DFT results

With CAM-B3LYP, we obtain for In3AlO6 (space group P-6m2) a theoretical maximum gap around the Fermi energy of 5.860 eV and a theoretical occupied-unoccupied gap of 5.860 eV.

Calculations on the AsPdRh(100) surface (space group P4/nmm) (slab thickness = 3.9 Å) with r²SCAN yield an average nearest-neighbor distance ⟨d_NN⟩ of 2.436 Å, a slab thickness d between the centres of the outermost atoms of 1.944 Å and a shortest interatomic contact of 2.404 Å.

With r²SCAN, we obtain for Ru_Ga in AsGa (on 1 of 16 sublattice sites) a M_tot per cell of 1 Bohr magnetons and a highest spin moment of any atom of 0.554 Bohr magnetons.

With PET-OMAD-S (machine-learned potential), we obtain for the (110) surface of Sc3Rh2Al (space group P4/mmm) (4.6 Å film) a surface energy σ of 1.44 J/m^2.

Calculations on Si substituting for P in In4N2PAs (space group P-42m) (1 in 4) with LDA (remark: doubtful) yield a M_tot per cell of 0.180 Bohr magnetons and a highest spin moment of any atom of 0.042 Bohr magnetons.

With r²SCAN+rVV10, we obtain for orthorhombic O3VY a theoretical maximum gap around the Fermi energy of 0.254 eV and a theoretical occupied-unoccupied gap of 0.254 eV. When O3VY (Pnma) is measured, the optical gap is 1.6 eV (at a low temperature, by spectroscopic ellipsometry, on a single crystal).

Calculations on Nb_Zr (14-fold site) in Sb4Zr3 (space group I4/mmm) (on 1 of 15 sublattice sites) with HSE06 yield a substitutional energy of 1.59 eV.

With r²SCAN, we obtain for Va_Zn^{0} in Rh3Zn (space group I4/mmm) (simulation box of 32 atoms) a DOS near E_F (about ±0.4 eV) of 0.899 states/eV per atom.

With PBEsol, we obtain for MgRh5Y4 (space group P4/mmm) a DOS near E_F (about ±0.4 eV) of 0.427 states/eV per atom.

With BLYP, we obtain for Co2CuPt2 (space group Imm2) (remark: doubtful: it includes the strain energy of another functional's geometry) a ΔH_f of 0.03 eV per atom.

With HISS, we obtain for the Bi2O6S(001) surface (space group C2/c) (slab thickness = 15.6 Å) an ionization potential of 7.12 eV.

With HSE06, we obtain for Ag_Au (next to 6 Al and 4 Au) in Al2Au3 (space group Pnma) (on 1 of 24 sublattice sites) a DOS near E_F (about ±0.4 eV) of 0.196 states/eV per atom.

With mBEEF, we obtain for the Cu2GeSSe2(010) surface (space group Imm2) (slab thickness = 11.5 Å) a DOS near E_F (about ±0.2 eV) of 0.151 states/eV per atom.

Calculations on Sb_As (4-fold site) in AlAs2B4P3 (space group R3m) (on 1 of 14 sublattice sites) with LDA yield a theoretical occupied-unoccupied gap of 0.148 eV and a theoretical maximum gap around the Fermi energy of 0.215 eV.

Calculations on the Ag2GeIn2O6(010) surface (space group C2/m) (slab thickness = 9.5 Å) with HISS yield an EA of 3.24 eV.

With r²SCAN+SOC, we obtain for the BaGaZn(11-20) surface (space group P63/mmc) (slab thickness = 6.5 Å) a workfunction of 2.92 eV.

With vdW-DF-cx, we obtain for Br6MnRbV (space group P312) a magnetic moment per atom of 0.78 μ_B/atom.

Calculations on the MgRh2Ta(110) surface (space group P4/mmm) (slab thickness = 4.3 Å) with HSEsol+SOC yield a theoretical E_g of 0.00 eV.

With r²SCAN, we obtain for Br_O (site 2 of 2) in Ca3O6W (space group R-3) (on 1 of 24 sublattice sites) a M_tot per cell of 1 Bohr magnetons and a highest spin moment of any atom of 0.421 Bohr magnetons.

Calculations on Co2RbSe2 (space group I4/mmm) with PBEsol yield a length of lattice vector a of 3.819 Å and a c of 13.58 Å.

With HSE06, we obtain for the BiCuO3(001) surface (space group P21/c) (slab thickness = 4.2 Å) an EA of 4.53 eV.

Calculations on Sc3SiTe2 (space group C2/m) with PET-OMat-S (machine-learned potential) yield a polycrystalline shear modulus in the Voigt-Reuss-Hill approximation of 37.76 GPa, an aggregate Young's modulus Y (VRH) of 94.88 GPa, a Poisson's ratio (Voigt–Reuss–Hill average) of 0.256, a longitudinal acoustic velocity (polycrystalline average) of 4.889 km/s, an aggregate shear-wave velocity V_S of 2.799 km/s and an elastic Debye temperature θ_D of 320.9 K.

Calculations on Cd substituting for Co in delafossite PdCoO2 (space group R-3m) (1 in 7) with MGGAC (remark: doubtful) yield a DOS near E_F (about ±0.4 eV) of 0.185 states/eV per atom.

Calculations on the Ir2LaScTi(100) surface (space group I-4m2) (slab thickness = 4.3 Å) with r²SCAN+D3(BJ)-ATM yield a DOS near E_F (about ±0.2 eV) of 0.871 states/eV per atom.

With r²SCAN, we obtain for AlAs5Ga4InP (space group Cm) an electron band mass of 0.07 m₀.

Calculations on ZnFePO5 (space group P-1) with r²SCAN yield a highest spin moment of any atom of 3.944 Bohr magnetons.

With HSE06, we obtain for the (111) surface of Cs2PoI6 (space group Fm-3m) (6.8 Å film) a surface energy σ of 0.04 J/m^2.

With HSE06, we obtain for Va_O^{0} (3-fold site) in Al2BaO8Ti2 (space group P-3) (simulation box of 26 atoms) a theoretical maximum gap around the Fermi energy of 3.164 eV and a theoretical occupied-unoccupied gap of 3.164 eV.

Calculations on BaLa2Ru6Sb6 (space group Fmmm) with PBEsol (remark: doubtful: it relaxed to a cell whose proportions differ from the given one's by over 8%) yield a ΔH_f of -0.44 eV per atom.

Calculations on Va_Ga^{0} (site 1 of 6) in Ga6InSb7 (space group P1) (28-atom supercell, elemental reference states) with PBEsol (remark: doubtful) yield a ΔE_f of 1.85 eV.

Calculations on Cl_Te (next to 3 Sn) in HfSe2SnTe2 (space group P3m1) (on 1 of 8 sublattice sites) with r²SCAN+D3(BJ) yield a substitutional energy of -1.55 eV.

Calculations on the AuO6Sc3(100) surface (space group P-1) (slab thickness = 9.6 Å) with HSE06 yield a theoretical E_g of 3.73 eV.